{"compound": "Zr2V3W4Mo", "space_group": "Cmm2", "system": "+1% [010] uniaxial strain", "method": "r2SCAN", "atomic volume [Å3/atom]": 16.1}
{"compound": "hexagonal ReB2", "system": "at 2 GPa", "method": "LAK", "atomic volume [Å3/atom]": 9.2, "expt.": "ReB2 (P63/mmc) at ambient pressure: volume 9.08 Å³/atom (diffraction)"}
{"compound": "Ca2CdNiO6", "space_group": "P4/mmm", "method": "PBEsol", "remark": "doubtful", "largest local magnetic moment (spin contribution) [μB]": 0.490}
{"compound": "CoNiSi2As2", "space_group": "R3m", "method": "PET-OMat-S (machine-learned potential)", "remark": "doubtful: it relaxed to a cell whose proportions differ from the given one's by over 8%", "frequency of the lowest Γ-point optical mode (negative values denote imaginary frequencies) [cm-1]": 64.99}
{"compound": "ScCu", "space_group": "Pm-3m", "system": "on the lattice of ScAg", "method": "optB86b-vdW", "DOS near E_F (about ±0.2 eV) [states/eV per atom]": 0.797, "average Fermi velocity [10⁵ m/s]": 4.304}
{"compound": "TaTiC2", "space_group": "P4/mmm", "system": "at 5 GPa", "method": "WC", "DOS near E_F (about ±0.2 eV) [states/eV per atom]": 0.290, "average Fermi velocity [10⁵ m/s]": 7.060}
{"compound": "Ta3SbO10", "space_group": "Pm", "method": "PBEsol", "calculated band-gap energy [eV]": 0.83}
{"compound": "InAuPdSn", "space_group": "F-43m", "method": "PET-OMat-S (machine-learned potential)", "E_f [eV/atom]": -0.08}
{"compound": "luzonite Ga3AlAs4", "space_group": "P-43m", "system": "-1.2% biaxial strain in the (001) plane", "method": "RPBE+D4", "reciprocal of the direction-averaged inverse hole effective mass [m0]": 0.154, "E_strain [meV per atom]": 2.274, "mean in-plane normal stress in the tension-positive convention [GPa]": -1.381}
{"compound": "2H-BaCoO3", "space_group": "P63/mmc", "method": "PBE+rVV10L", "calculated band-gap energy [eV]": 0.00}
{"compound": "TiSiC2", "space_group": "P6_3mc", "method": "PET-OMAD-S (machine-learned potential)", "G_VRH [GPa]": 78.53, "polycrystalline Young's modulus (Hill) [GPa]": 205.6, "elastic modulus C11 [GPa]": 318.6, "elastic modulus C12 [GPa]": 114.1, "elastic modulus C13 [GPa]": 103.3, "elastic modulus C33 [GPa]": 336.8}
{"compound": "Ti2Mo2SeTe7", "space_group": "P3m1", "system": "-2.4% biaxial strain in the (0001) plane", "method": "rev-vdW-DF2", "cell parameter a [Å]": 3.521, "c-axis lattice parameter [Å]": 28.02, "density ρ [g/cm3]": 6.954, "⟨d_NN⟩ [Å]": 2.712, "minimum first-shell distance around Mo [Å]": 2.732, "longest Mo–X distance (X = first-shell neighbor) [Å]": 2.736}
{"compound": "α-GeTe", "system": "(11-20) biaxial strain, ε_∥ = -1.5%, ε_⊥ = 0", "method": "PBEsol", "⟨d_NN⟩ [Å]": 2.809, "minimum first-shell distance around Te [Å]": 2.809, "longest Te–X distance (X = first-shell neighbor) [Å]": 3.083}
{"compound": "Hg4ZnS2Te3", "space_group": "R3m", "method": "PET-OMat-S (machine-learned potential)", "frequency of the lowest Γ-point optical mode (negative values denote imaginary frequencies) [cm-1]": 16.31}
{"compound": "4H-SiC", "system": "biaxial ε_∥ = +3%, (0001) plane", "method": "TASK", "electron effective mass [m0]": 0.32, "expt.": "unstrained SiC (4H, P63mc): electron mass 0.4 m_e (per valley with 3 valleys, used for Richardson constant on (0001))"}
{"compound": "CoNiSi4", "space_group": "P4/mmm", "system": "+0.75% uniaxial strain along [100]", "method": "GFN1-xTB (tight binding)", "atomic volume [Å3/atom]": 14.2}
{"compound": "Hf2Sn2S7Se", "space_group": "Cm", "method": "SevenNet-l3i5 (machine-learned potential)", "remark": "without LO-TO splitting", "highest optical phonon frequency at Γ [cm-1]": 309}
{"compound": "BN", "space_group": "P63/mmc", "system": "+1.2% biaxial strain in the (0001) plane", "method": "HSE03", "calculated band-gap energy [eV]": 4.55, "expt.": "unstrained BN (hexagonal, P63/mmc): band gap 5.97 eV (bulk)"}
{"compound": "AlB5N5P", "space_group": "P3m1", "method": "LDA", "remark": "doubtful: it includes the strain energy of another functional's geometry", "E_f [eV/atom]": -0.73}
{"compound": "La4Sb3", "space_group": "I-43d", "system": "-1.6% uniaxial strain along [111]", "method": "PET-OMAD-S (machine-learned potential)", "atomic volume [Å3/atom]": 31.4, "expt.": "unstrained La4Sb3 (I-43d): volume 31.89 Å³/atom (diffraction)"}
{"compound": "ZrNbN2", "space_group": "P-6m2", "system": "uniaxial strain ∥ [11-20]: +3.6%, transverse dimensions constant", "method": "SCAN", "DOS near E_F (about ±0.2 eV) [states/eV per atom]": 0.433, "average Fermi velocity [10⁵ m/s]": 4.091}
{"compound": "CdMnTe2", "space_group": "P-4m2", "method": "PBE", "largest local magnetic moment (spin contribution) [μB]": 4.134}
{"compound": "YScFe4", "space_group": "F-43m", "system": "biaxial ε_∥ = -1.5%, (001) plane", "method": "PBEsol", "atomic volume [Å3/atom]": 14.0}
{"compound": "InGa5P6", "space_group": "P3m1", "method": "PBEsol", "density ρ [g/cm3]": 4.297, "⟨d_NN⟩ [Å]": 2.370, "cell parameter a [Å]": 3.880, "c-axis lattice parameter [Å]": 19.25, "avg. NN distance at the P site (4 neighbors) [Å]": 2.387}
{"compound": "beta-quartz SiO2", "system": "biaxial ε_∥ = +1%, (10-10) plane", "method": "SCAN", "electron effective mass [m0]": 0.52, "expt.": "SiO2 (amorphous): electron mass 0.5 m_e (film, tunnelling effective mass, thermally grown thin oxide, Fowler-Nordheim tunnelling)"}
{"compound": "ZrHfSiO6", "space_group": "P222_1", "system": "ordered P2221 structure with 0% unlike-atom pairs", "method": "MACE-MPA-0 (machine-learned potential)", "E_f [eV/atom]": -3.17}
{"compound": "Ba4Hf3ZrO10S2", "space_group": "P4mm", "method": "PBE", "cell parameter a [Å]": 5.959, "c-axis lattice parameter [Å]": 9.348, "density ρ [g/cm3]": 7.004, "⟨d_NN⟩ [Å]": 2.315, "minimum first-shell distance around Ba [Å]": 2.942, "longest Ba–X distance (X = first-shell neighbor) [Å]": 2.990}
{"compound": "TiNbN2", "space_group": "P4/mmm", "system": "+0.5% [001] uniaxial strain", "method": "PBEsol", "DOS near E_F (about ±0.2 eV) [states/eV per atom]": 0.432, "average Fermi velocity [10⁵ m/s]": 8.395, "E_strain [meV per atom]": 0.409, "σ (uniaxial, tension positive) [GPa]": 3.373}
{"compound": "GdCuSb2", "space_group": "P4/nmm", "system": "-1% biaxial strain in the (100) plane", "method": "PBE", "c-axis lattice parameter [Å]": 9.849, "density ρ [g/cm3]": 8.347, "⟨d_NN⟩ [Å]": 2.894, "minimum first-shell distance around Gd [Å]": 3.186, "longest Gd–X distance (X = first-shell neighbor) [Å]": 3.299, "strain perpendicular to the (100) plane [%]": 0.887}
{"compound": "L12 ScIn3", "method": "LDA", "remark": "doubtful", "average Fermi velocity [10⁵ m/s]": 5.813}
{"compound": "Ga2AlAs2Sb", "space_group": "P3m1", "system": "+1.5% [11-20] uniaxial strain", "method": "PET-OMat-S (machine-learned potential)", "remark": "without LO-TO splitting", "highest optical phonon frequency at Γ [cm-1]": 320}
{"compound": "wurtzite SiGe", "space_group": "P63mc", "method": "HSE06@PBE", "calculated smallest valence-to-conduction band gap at the same k-point [eV]": 1.040}